formula; space group; case; measured; method; remark; result
2H-AuAlO2; -; -; -; DFT (r2SCAN); -; "calculated density 9.547 g/cm^3; ⟨dNN⟩ 1.969 Å; unit-cell parameter a 2.900 Å; lattice parameter c 12.22 Å; average of the 6 shortest interatomic distances from the Al site 1.922 Å"
orthorhombic Bi2OS2; Ibam; -; -; DFT (PBEsol); without LO-TO splitting; maximum zone-center phonon frequency (no LO-TO splitting) 441 cm⁻¹
TaIrPtZn; I-4m2; -; -; DFT (PBEsol); -; ΔEf -0.6 eV/atom
monoclinic BeZn3Se4; Pm; biaxially strained by +0.8% in the (010) plane; -; DFT (r2SCAN); -; "longest Zn–neighbour distance in the first coordination sphere 2.496 Å; strain along the (010) plane normal -0.574 %"
orthorhombic La2CaNi2; Cmmm; -; -; MACE-MPA-0 (machine-learned potential); -; ΔEf -0.3 eV/atom
W2Nb; Cmmm; -; -; vdW-DF-cx; -; electronic DOS in a window of about ±0.2 eV centered on the Fermi energy 0.447 states/eV per atom
tetragonal Hf2SiAs3; P-4m2; -; -; DFT (r2SCAN); -; "calculated density 9.319 g/cm^3; ⟨dNN⟩ 2.696 Å; unit-cell parameter a 3.645 Å; lattice parameter c 8.180 Å; average of the 8 shortest interatomic distances from the Si site 2.705 Å"
trigonal HfPtS3Te; P3m1; -; -; hybrid DFT (HSE06); -; electronic DOS in a window of about ±0.2 eV centered on the Fermi energy 0.130 states/eV per atom
löllingite (FeAs2); -; at 8 GPa; FeAs2 (Pnnm) at ambient pressure: volume = 15.19 Å³/atom (diffraction); DFT (PBEsol); -; mean atomic volume 14 A^3/atom
SrAg2Se2; P-3m1; -; -; PET-MAD-S 1.6 (machine-learned potential); -; bulk modulus 50 GPa
cubic Zr3Te; Pm-3n; -; -; DFT (r2SCAN); -; mean atomic volume 22 A^3/atom
tetragonal Ba2HfS2Se2; I4/mmm; biaxially strained by +2.4% in the (001) plane, cell otherwise fixed; -; hybrid DFT (HSE06); -; lowest ω_opt(Γ) (< 0 if imaginary) 48.69 cm⁻¹
tetragonal SrCa2SnO; P4/mmm; -; -; MACE-MPA-0 (machine-learned potential); -; Γ-point frequency of the computational cell's topmost phonon branch 336.5 cm⁻¹
monoclinic B5P2AsBi2; C2; -; -; optB86b-vdW; -; ΔEf 0.2 eV/atom
monoclinic MgSi; P2_1/m; -; -; DFT (r2SCAN); -; ΔEf 0.0 eV/atom
Ti2CuPd5; I4/mmm; -2.4% biaxial strain in the (001) plane; -; EAM (force field); -; mean atomic volume 15 A^3/atom
tetragonal NbNi4; I4/m; -; -; HISS; -; calculated Eg 0.0 eV
cubic HfRuRhIn; F-43m; -; -; hybrid DFT (HSE06); -; electronic DOS in a window of about ±0.2 eV centered on the Fermi energy 0.080 states/eV per atom
tetragonal Mn4Al3GaGe4; I4mm; -; -; DFT (PBEsol); -; bulk modulus 137 GPa
Nb2SnSe6; P-3m1; -; -; r2SCAN+D3(BJ); -; lowest ω_opt(Γ) (< 0 if imaginary) 21.46 cm⁻¹
rhombohedral Mg2Cu3Si; R-3m; -; -; DFT (r2SCAN); -; calculated Eg 0.0 eV
orthorhombic CuAlSeTe; I2_12_12_1; -; -; DFT (PBEsol); -; Γ-point frequency of the computational cell's topmost phonon branch 333.7 cm⁻¹
BaP4; P21/c; -; -; DFT (PBEsol); -; ΔEf -0.4 eV/atom
KYS2; R3m; -; KYS2 (R-3m): band gap = 4.01 eV (doped, band edge in photoluminescence excitation); GLLB-SC; -; calculated Eg 4.6 eV
rhombohedral Ti3Co4Zn; R-3m; -; -; PBEsol+DMFT; -; "largest lasting magnetic moment of any d shell in the paramagnetic regime 0.417 Bohr magnetons; maximum equal-time d-shell moment 1.621 Bohr magnetons; ratio of the quasiparticle effective mass to the band mass 1.606"
monoclinic Ba2V2O7; C2/m; -; -; PET-MAD-S 1.6+D3(BJ) (machine-learned potential); -; mean atomic volume 18 A^3/atom
tetragonal ScNbMoGa; P4mm; biaxially strained by -0.5% in the (110) plane; -; DFT (r2SCAN); -; "electronic DOS in a window of about ±0.2 eV centered on the Fermi energy 0.649 states/eV per atom; ⟨vF⟩ 3.369 10⁵ m/s; energy difference ΔE with respect to the unstrained lattice 0.553 meV per atom; average in-plane stress (tensile positive) -1.014 GPa"
rhombohedral CsAcSeTe; R3m; uniaxially strained by -1.6% along [0001]; -; DFT (r2SCAN); -; mean atomic volume 42 A^3/atom
tetragonal Hf2AgCu; P4mm; -; -; hybrid DFT (HSE06); -; elastic-constant Debye temperature TD 275.2 K
Ga2Se3S2; Cm; -; -; rVV10; -; ΔEf -0.4 eV/atom
tetragonal RbK3S2; P-4m2; -; -; hybrid DFT (HSE06); -; "calculated density 2.083 g/cm^3; ⟨dNN⟩ 3.248 Å; unit-cell parameter a 5.319 Å; lattice parameter c 7.521 Å; average of the 4 shortest interatomic distances from the Rb site 3.286 Å"
tetragonal BaSrAu2; P4/mmm; -; -; LAK; -; calculated Eg 0.0 eV